First-principles data

* In2NSb in P3m1: DFT (LDA) lowest optical phonon at the zone centre (negative if imaginary) 34.17 cm⁻¹
* TiC in P63/mmc, +1% biaxial strain in the (10-10) plane: DFT (PBEsol) volume 11.9 Å³/atom; vs experimental value: unstrained TiC (Fm-3m): volume 10.13 Å³/atom (diffraction)
* PbCd2S3 in Cc, -3.6% uniaxial strain along [010]: DFT (PBE) mean electron mass 0.62 m_e
* ordered Ge1.5Si1.5N4 in C2: DFT (PBEsol) lowest optical phonon at the zone centre (negative if imaginary) 177.8 cm⁻¹, mean electronic relative permittivity 5.237
* Ge: GFN1-xTB (tight binding) volume 24.4 Å³/atom; vs experimental value: volume 22.64 Å³/atom (298 K, diffraction)
* VGe2Sb in R3m: PET-OMAD-S (machine-learned potential) shear modulus (Hill average) 24.38 GPa, Young's modulus (Hill average) 66.33 GPa, elastic constant C11 112.0 GPa, elastic constant C12 53.21 GPa, elastic constant C13 69.88 GPa, elastic constant C33 102.8 GPa
* In4Ga4P5As3 in Cm, Cm order with 58% unlike pairs: DFT (LDA) volume 23.4 Å³/atom
* GaAs: PW91 (remark: doubtful: the gap is so narrow that the bands may be crossed or inverted) calculated smallest direct gap 0.143 eV; vs experimental value: band gap 1.4 eV (cubic, 298 K)
* TiWCN in P3m1, -3% uniaxial strain along [0001]: DFT (PBEsol) density of states within about 0.2 eV of the Fermi level 0.526 states/eV per atom, mean Fermi velocity 2.438 10⁵ m/s, largest spin moment on one atom 0.000 μB, energy relative to the unstrained cell 22.48 meV/atom, uniaxial stress, positive in tension -24.51 GPa
* H2HfWO6 in R-3: HSE06@PBE calculated band gap 3.76 eV
* ordered Hf0.25Ti0.75Si in Pmma: DFT (r2SCAN) density of states within about 0.4 eV of the Fermi level 0.502 states/eV per atom
* NaPO3 in R3m: rev-vdW-DF2 (remark: doubtful) hole mass (harmonic mean over directions) 2.239 m_e
* InGaAl2N4 in P-42m: DFT (LDA) volume 11.6 Å³/atom
* ordered Cd0.75Hg0.25Se in Pm: DFT (PBE) (remark: doubtful: it includes the strain energy of another functional's geometry) energy of formation -0.52 eV/atom
* HfZrN2 in P4/mmm, -2% uniaxial strain along [100]: DFT (PBEsol) volume 11.5 Å³/atom
* Ba2MgMoO6 in Fm-3m: DFT (PBEsol) calculated band gap 2.10 eV; vs experimental value: band gap 2.7 eV (powder, diffuse reflectance)
* Cu6Ir3Pt in P-6m2, at 2 GPa: DFT (LDA) volume 12.4 Å³/atom
* Zn2HfGeO6 in R3: SevenNet-0 (machine-learned potential) volume 10.8 Å³/atom
* Bi2O2Te in R3m, at 6 GPa: HSE06@PBE calculated smallest direct gap 0.769 eV
* ordered Si0.125Ge0.875 in Pmm2, +2% biaxial strain in the (100) plane: DFT (PBE) lattice constant a 4.019 Å, lattice constant b 8.283 Å, lattice constant c 5.820 Å, density 4.599 g/cm³, mean distance to the nearest neighbour 2.488 Å, shortest distance from Ge to its first shell of neighbours 2.465 Å
* ordered AlP0.25As0.75 in Amm2, +1.8% shear strain between [001] and [010]: GFN1-xTB (tight binding) energy relative to the unstrained cell 0.899 meV/atom, shear stress 0.741 GPa
* PdH in Fm-3m, +1.6% biaxial strain in the (001) plane: WC volume 8.6 Å³/atom; vs experimental value: unstrained PdH (Fm-3m): volume 8.12 Å³/atom (diffraction)
* rhombohedral BaTiO3, +2% biaxial strain in the (0001) plane, other dimensions held: DFT (PBE) static permittivity 27.5; vs experimental value: unstrained BaTiO3 (trigonal, R3m): static permittivity 500 (173 to 203 K, approximate, below 1e8 Hz)
* MgSn2ZnO4 in P4/nmm: rVV10 lattice constant a 3.918 Å, lattice constant c 16.21 Å, density 5.218 g/cm³, mean distance to the nearest neighbour 2.088 Å
* WMoS2Se2 in Pm, -1% biaxial strain in the (001) plane: PET-OMat-S+D3(BJ) (machine-learned potential) energy relative to the unstrained cell 2.738 meV/atom, mean in-plane stress, positive in tension -2.391 GPa
* ZrPtS2Se2, free-standing 2D crystal, +3% uniaxial strain along a shortest lattice vector: DFT (PBEsol) mean electron mass 0.43 m_e
* Ga2AlAs3 in P3m1: DFT (LDA) (remark: without LO-TO splitting) top optical phonon 372 cm-1
* KCl: GW (G0W0 from PBE) calculated band gap 7.99 eV; vs experimental value: band gap 8.4 eV (rocksalt)
* Al4HfTiO10 in Amm2: MACE-MPA-0+D3(BJ) (machine-learned potential) volume 10.7 Å³/atom
* perovskite RbMnF3, -1% biaxial strain in the (001) plane: DFT (PBEsol) net moment 0.00 μB/atom
* B2 InTe: DFT (PBE) (remark: doubtful) density of states within about 0.2 eV of the Fermi level 0.591 states/eV per atom, mean Fermi velocity 7.534 10⁵ m/s
* Zr2VWSe8, free-standing 2D crystal: DFT (PBEsol) (remark: not the ground state; doubtful) net moment 0.15 μB/atom